GFN1-xTB (tight binding) run on monoclinic W4S7Se (#6) (remark: doubtful) finished: conduction-band effective mass = 0.80 m₀
rSCAN run on monoclinic SnSi11 (#8) finished: calculated Eg^dir = 0.552 eV
DFT-PBEsol run on cubic InBSF4 (#216), at the lattice parameters of InBSeF4 (remark: doubtful) finished: electronic DOS in a window of about ±0.2 eV centered on the Fermi energy = 0.101 states/eV per atom
MACE-MPA-0 (machine-learned potential) run on NiClI, 2D slab, in-plane εxx = εyy = -1.2% finished: energy difference ΔE with respect to the unstrained lattice = 1.911 meV/atom, average in-plane stress (tensile positive) = -0.647 N/m
GFN1-xTB (tight binding) run on α-GaN, under uniaxial strain of +2% in the [1-100] direction, other dimensions fixed finished: energy difference ΔE with respect to the unstrained lattice = 2.779 meV/atom, longitudinal stress in uniaxial tension (+) or compression (−) = 3.368 GPa
DFT-PBE run on HfSiO4 (Ima2), -0.5% uniaxial strain along [100] finished: distance from Hf to its farthest first-shell neighbor = 1.954 Å, mean transverse normal strain = 0.146 %
DFT-PBEsol run on hexagonal Y2O2S finished: mean atomic volume = 16.0 Å³/atom
DFT (LDA) run on monoclinic Au2AgInSn4 (#10) finished: electronic DOS in a window of about ±0.2 eV centered on the Fermi energy = 0.445 states/eV per atom
DFT-PBE run on Hf3NbFe8 (P3m1), -0.8% uniaxial strain along [0001] finished: magnetic moment = 0.96 μB/atom
DFT (LDA) run on GeSiO4 (Cmmm), +1.5% biaxial strain in the (001) plane finished: energy difference ΔE with respect to the unstrained lattice = 5.433 meV/atom, half-trace of the in-plane stress tensor (compression negative) = 6.684 GPa
DFT-PBEsol run on tetragonal WCo4Ni3 (#115) finished: calculated density = 11.34 g/cm³, mean nearest-neighbor separation = 2.463 Å, lattice parameter along the a axis = 3.543 Å, cell length c = 6.946 Å, W-site bond length averaged over the 12 nearest neighbours = 2.511 Å
MEAM (force field) run on 6H-SiC (P63mc), +4.5% biaxial strain in the (0001) plane finished: mean atomic volume = 10.7 Å³/atom [measured: unstrained SiC (6-layer polytype, P63mc): volume 10.36 Å³/atom (diffraction)]
PBE+D3(BJ) run on trigonal MgGeN2 (#156) (remark: doubtful: the gap is so narrow that the bands may be inverted) finished: conduction-band effective mass = 0.11 m₀
WC run on Hf2TaGeO8 (Pmm2), at 6 GPa finished: electronic DOS in a window of about ±0.4 eV centered on the Fermi energy = 0.174 states/eV per atom
DFT-PBE run on orthorhombic SiGe (#62), [010] axis strained uniaxially by +3% finished: mean atomic volume = 22.5 Å³/atom
PET-OMat-S+D3(BJ) (machine-learned potential) run on rhombohedral Sc2Se3 (#166) finished: elastic modulus C44 = 14.92 GPa, Hill-averaged Poisson ratio = 0.244
MEAM (force field) run on tetragonal MnCo4Ni3 (#115), [001] axis strained uniaxially by -1% finished: energy difference ΔE with respect to the unstrained lattice = 0.542 meV/atom, longitudinal stress in uniaxial tension (+) or compression (−) = -1.551 GPa
PET-OMAD-S (machine-learned potential) run on TaNb3P4 (Pmm2) finished: ΔEf = -1.08 eV/atom
PET-OMAD-S (machine-learned potential) run on monoclinic TaNbC2 (#6) finished: wavenumber of the lowest-lying optical phonon at the Brillouin zone centre (negative if imaginary) = 56.09 cm-1
PET-MAD-S 1.6 (machine-learned potential) run on E-phase TiNiSi, biaxially strained by -1.5% in the (100) plane finished: mean atomic volume = 12.8 Å³/atom [measured: unstrained TiNiSi (Pnma): volume 13.19 Å³/atom (diffraction)]
DFT-PBEsol run on tetragonal Rb2KTaO8 (#121) finished: lattice parameter along the a axis = 7.015 Å, cell length c = 7.796 Å, calculated density = 4.493 g/cm³, mean nearest-neighbor separation = 1.857 Å
DFT (r2SCAN) run on ilmenite-type ZnGeO3 (R-3) finished: calculated E_gap = 2.74 eV
DFT-PBE run on A-type Y2O3 (P-3m1) finished: mean atomic volume = 13.8 Å³/atom [measured: Y2O3 (Ia-3): volume 14.81 Å³/atom (diffraction)]
mBJ run on monoclinic ZrGe2SiO8 (#5), biaxially strained by +3% in the (001) plane finished: calculated Eg^dir = 6.702 eV